Simulation summary

| Crystal | Space group | Case | Functional | Calculated minimum direct band gap [eV] | observed |
|---|---|---|---|---|---|
| ordered Ta0.5Nb0.5N | Pc, #7 | - | DFT-PBEsol | 0.733 | - |
| h-MgO | P6_3/mmc, #194 | uniaxial [0001] strain of +2.25%, laterally clamped | HSE06@PBE | 4.700 | unstrained MgO (rock-salt, Fm-3m): band gap = 7.8 eV (approximate) |
| ordered Ge0.5Si0.5O2 | P2_1, #4 | - | PBE0 | 6.664 | - |
| zinc-blende CdS | - | (110) biaxial strain, ε_∥ = +1.5%, ε_⊥ = 0 | PBE0 | 2.497 | unstrained CdS (sphalerite, F-43m): band gap = 2.4 eV |
| ordered SnS1.5Se0.5 | - | two-dimensional crystal | rSCAN | 1.488 | - |
| gold cadmium zirconium selenide (Au6CdZrSe6) | R3, #146 | 2 GPa | HSEsol | 1.104 | - |
| indium gallium aluminum phosphide (InGa2Al2P5) | R3m, #160 | - | DFT-PBEsol | 1.158 | - |
| PbGe2SiO8 | P2 | - | DFT-PBEsol | 0.693 | - |
| sodium lithium oxide (NaLiO) | F-43m, #216 | - | GW (G0W0@PBE) | 4.893 | - |
| O4SiZr | P2_12_12, #18 | - | DFT-PBEsol | 3.193 | - |
| copper aluminum gallium oxide (Cu2AlGaO4) | P-3m1, #164 | - | GW (G0W0@PBE) | 3.041 | - |
| AlBN2 | P-4m2, #115 | (001) biaxial strain, ε_∥ = -1.5%, ε_⊥ = 0 | DFT-PBEsol | 2.996 | - |
| akimotoite (MgO3Si) | R-3, #148 | ε_biax = +3% in the (0001) plane | GW (G0W0@PBE) | 7.810 | unstrained MgO3Si (enstatite, Pbca): band gap = 8.8 eV (300 K, normal-incidence specular reflectance) |
| hafnium tin oxide (HfSnO4) | Cmmm, #65 | in the GeSnO4 lattice | hybrid DFT (HSE06) | 5.065 | - |
| AlAsN2 | P3m1, #156 | - | GW (G0W0@PBE) | 0.725 | - |
| cadmium fluoride (CdF2) | P6_222, #180 | - | PBE0@PBE | 6.581 | CdF2 (Fm-3m): smallest direct gap = 8.4 eV |